Computed values

According to MACE-MPA-0 (machine-learned potential), Ta2O5 (Cm) has a cell volume per atom of 13.2 Å³/atom. Experimentally, Ta2O5 (Pmmm) has a volume of 12.73 Å³/atom (diffraction).
At the DFT (PBE) level, ordered InAs0.75Sb0.25 (Pmm2, orthorhombic) shows a cell volume per atom of 31.1 Å³/atom.
According to DFT (PBE), AlInO3 (Cm, monoclinic) has a cell volume per atom of 11.9 Å³/atom.
According to SevenNet-l3i5 (machine-learned potential), rock-salt tin selenide (Fm-3m, cubic) has a cell volume per atom of 27.8 Å³/atom. As measured, SnSe (Fm-3m) has a volume of 27.27 Å³/atom (diffraction).
According to PET-OMAD-S+D3(BJ) (machine-learned potential), BeSnS2 (Cm, monoclinic) has a cell volume per atom of 18.1 Å³/atom.
According to DFT (PBEsol), chalcopyrite silver aluminum sulfide (I-42d, tetragonal) has a cell volume per atom of 20.7 Å³/atom. Experiment gives it a volume of 20.80 Å³/atom (diffraction).
According to DFT (PBEsol), Zn2Cd3MgO6 (Cm, monoclinic) has a cell volume per atom of 11.5 Å³/atom.
At the DFT (PBEsol) level, palladium shows a cell volume per atom of 14.5 Å³/atom. As measured, it has a volume of 14.71 Å³/atom (diffraction).
According to PET-OMAD-S (machine-learned potential), SrH2 (Fm-3m) has a cell volume per atom of 16.1 Å³/atom. As measured, SrH2 (Pnma) has a volume of 14.93 Å³/atom (293 K, diffraction).
At the DFT (PBEsol) level, Si7C (P-43m, cubic) shows a cell volume per atom of 17.4 Å³/atom.
According to DFT (r2SCAN), Fe3MnLi4As4O16 (Pm, monoclinic) (remark: not the ground state) has a cell volume per atom of 11.2 Å³/atom.
At the DFT (PBE) level, ordered Ta0.5Nb0.5P (Pc, monoclinic) shows a cell volume per atom of 15.9 Å³/atom.
At the PW91 level, aluminum nitride (F-43m, cubic) shows a cell volume per atom of 10.7 Å³/atom. Measurements on AlN (P63mc) find a volume of 10.43 Å³/atom (diffraction).
At the MACE-MPA-0 (machine-learned potential) level, Ag2Cr3Se5STe (P31m) shows a cell volume per atom of 19.7 Å³/atom.
At the DFT (r2SCAN) level, β-Ge3N4 (P63/m) shows a cell volume per atom of 12.3 Å³/atom.
According to PET-OMat-S (machine-learned potential), bismuth antimonide (Pm-3m, cubic) has a cell volume per atom of 29.7 Å³/atom.
At the PET-MAD-S 1.6 (machine-learned potential) level, Be3Te2S (Cc, monoclinic) shows a cell volume per atom of 19.6 Å³/atom.
According to DFT (r2SCAN), NiCoGe2 (Pmn21, orthorhombic) has a cell volume per atom of 13.1 Å³/atom.
According to DFT (r2SCAN), Ge3Si2C (Imm2, orthorhombic) has a cell volume per atom of 17.6 Å³/atom.
At the DFT (PBEsol) level, Ru3OsP8 (C2/m, monoclinic) shows a cell volume per atom of 14.4 Å³/atom.
According to SevenNet-0 (machine-learned potential), Cu4Co (C2/m, monoclinic) has a cell volume per atom of 11.7 Å³/atom.
According to DFT (PBEsol), TiSiC2 (P3m1, trigonal) has a cell volume per atom of 11.5 Å³/atom.
At the Stillinger-Weber (force field) level, Zn3HgCd2Se3Te3 (P31m, trigonal) shows a cell volume per atom of 27.8 Å³/atom.
According to r2SCAN+rVV10, NbMo2S6 (Cm) has a cell volume per atom of 18.3 Å³/atom.
According to PET-OMat-S (machine-learned potential), SnC3Si12 (P3m1, trigonal) has a cell volume per atom of 17.1 Å³/atom.
According to MACE-MPA-0 (machine-learned potential), Mg3Se2S (Cmc21, orthorhombic) has a cell volume per atom of 25.9 Å³/atom.
At the MACE-MPA-0 (machine-learned potential) level, Nb2Ta4O15 (Cm, monoclinic) shows a cell volume per atom of 13.4 Å³/atom.
According to DFT (r2SCAN), AuW (Pm-3m, cubic) has a cell volume per atom of 16.6 Å³/atom.
According to DFT (PBEsol), ordered AlP0.2Sb0.8 (Imm2, orthorhombic) has a cell volume per atom of 27.3 Å³/atom.
According to MACE-MPA-0 (machine-learned potential), NiPd2RuGe2 (P-4m2, tetragonal) has a cell volume per atom of 14.8 Å³/atom.
According to PBE+D3(BJ), Sn3ZrHfS5Se5 (P3m1, trigonal) has a cell volume per atom of 23.6 Å³/atom.
At the DFT (PBE) level, CuAu-type PtNi shows a cell volume per atom of 13.4 Å³/atom.